monoclinic Cd3Sc2SiO8 (space group Cm); SevenNet-0 (machine-learned potential); lowest Γ-point phonon frequency excluding acoustic modes (imaginary reported as negative): -322.1 cm⁻¹
rhombohedral Zn2SnSiO6 (space group R3), (0001) in-plane biaxial strain of +0.8%; PBE+D3(BJ); calculated E_g (direct): 2.350 eV
ZnGd (space group Pm-3m); LDA; density of states within about 0.2 eV of the Fermi energy: 1.055 states/eV per atom; mean Fermi speed: 3.109 10⁵ m/s; spin polarization near the Fermi level: 2.75 %; maximum local spin moment: 6.881 μ_B
monoclinic Zn3S2Se (space group Cm); SCAN (remark: doubtful: it includes the strain energy of another functional's geometry); E_form: -0.88 eV/atom
tetragonal mercury indium sulfide (space group I-4); AM05; conduction-band effective mass: 0.17 m_e
WRe2S3Se3, sheet, +2% in-plane biaxial strain; PBE (remark: doubtful); VBM depth below vacuum: 4.58 eV
TiVO4 (space group Pmn21), +1.5% biaxial strain in the (001) plane; PBE+U; maximum local spin moment: 1.044 μ_B
In8Te4Se3S, sheet, +0.75% in-plane biaxial strain; PBEsol (remark: doubtful); EA: 4.29 eV
γ′-tetracobalt nitride; PW91; net magnetization: 1.23 μB per atom
monoclinic SbTaBr8 (space group P2/m); r2SCAN (remark: doubtful: it includes the strain energy of another functional's geometry); E_form: -0.94 eV/atom
Ga4Al3As7 (space group Cm), Cm order with 48% unlike pairs; MACE-MPA-0 (machine-learned potential); Debye temperature derived from elastic moduli: 321.3 K
trigonal magnesium plumbide (space group P-3m1); PET-MAD-S 1.6 (machine-learned potential) (remark: without LO-TO splitting); highest phonon wavenumber at q = 0 (without LO–TO splitting): 249 cm⁻¹
Pt3In2 (space group P63/mmc); PBEsol; calculated E_g: 0.00 eV; vs observed: band gap = 0 eV (a metal, no gap)
trigonal Ir2TlPb2 (space group P-3m1); PBEsol; lowest Γ-point phonon frequency excluding acoustic modes (imaginary reported as negative): 66.45 cm⁻¹
rhombohedral Ba2BiTaO6 (space group R-3), (10-10) in-plane biaxial strain of +0.8%; HSE06@PBE (remark: doubtful: the cells may differ in a second way, such as a distortion that only some of them made, so their differences needn't come from the stated change); calculated E_g: 3.57 eV; vs observed: Ba2BiTaO6 (R-3): band gap = 3.2 eV (film, 40 nm, optical absorption)
monoclinic Zn2Si2S3Te3 (space group C2/m), shear strain of +1.5% between the [001] and [010] directions; PBEsol; density of states within about 0.2 eV of the Fermi energy: 0.271 states/eV per atom; strain-induced change in total energy: 0.336 meV atom⁻¹; shear stress: 0.337 GPa
orthorhombic Sn2NF4I (space group Pmmm); LDA; mean atomic volume: 22.0 A^3/atom
monoclinic ordered Ta0.5Nb0.5 (space group P21/m); PBEsol; density of states within about 0.2 eV of the Fermi energy: 1.340 states/eV per atom; mean Fermi speed: 4.290 10⁵ m/s
calcite-type cadmium carbonate, (10-10) in-plane biaxial strain of -0.75%; PBE; mean atomic volume: 12.0 A^3/atom; vs observed: unstrained CdCO3 (R-3c): volume = 11.39 Å³/atom (diffraction)
monoclinic Pb3Co2Si4O14 (space group C2); r2SCAN; maximum local spin moment: 2.930 μ_B
Ga3AlP3As (space group Cm), -3% uniaxial strain along [010]; WC; mean atomic volume: 20.8 A^3/atom
rhombohedral TaV6N7 (space group R-3); PBEsol; E_form: -1.17 eV/atom
rhombohedral ZrGeSi4N8 (space group R3m); LDA; calculated E_g: 1.34 eV
hexagonal iron monosilicide (space group P63/mmc), initial structure: NiAs type; TPSS (remark: doubtful: it includes the strain energy of another functional's geometry); total-energy difference E − E_P213: 173.8 meV atom⁻¹
alpha-Ta2C (space group P-3m1), -2% biaxial strain in the (0001) plane; PW91; mean atomic volume: 13.6 A^3/atom; vs observed: unstrained Ta2C (P-3m1): volume = 13.77 Å³/atom (293 K, diffraction)
tetragonal SrCu2B2O6 (space group I4/mcm); HSE06 (remark: not the ground state; doubtful); net magnetization: 0.18 μB per atom
ZrTiO4 (space group P-4m2), at 5 GPa; PBEsol; volume change: -2.580 %
orthorhombic NbTiSi2 (space group Pmmm); PET-OMat-S (machine-learned potential); bulk modulus K: 148 GPa
tetragonal BaAl2HfO6 (space group P4/mmm); r²SCAN+rVV10; conduction-band effective mass: 0.57 m_e
MnFe3Ni12 (space group P4/mmm), +1.6% biaxial strain in the (001) plane, other dimensions held; MEAM (force field); strain-induced change in total energy: 7.002 meV atom⁻¹; avg. in-plane stress (+ = tension): 5.993 GPa
hcp Ni (space group P63/mmc), -2.4% biaxial strain in the (11-20) plane; PW91; density of states within about 0.2 eV of the Fermi energy: 2.022 states/eV per atom; mean Fermi speed: 2.065 10⁵ m/s; spin polarization near the Fermi level: -83.66 %; maximum local spin moment: 0.647 μ_B; strain-induced change in total energy: 13.71 meV atom⁻¹; avg. in-plane stress (+ = tension): -7.742 GPa; vs observed: unstrained Ni (Fm-3m): ordered moment = 0.6 μB (for Ni, reduced to saturation at 0 K)
orthorhombic ordered Sn0.5Ge0.5O2 (space group Cmmm), uniaxial [001] strain of +3%; PBEsol; lattice constant a: 6.375 Å; unit cell dimension b: 6.509 Å; lattice constant c: 3.145 Å; crystallographic density D_x: 6.497 g/cm^3; average distance from each atom to its closest neighbor: 1.936 Å; d_min(Sn–first shell): 2.049 Å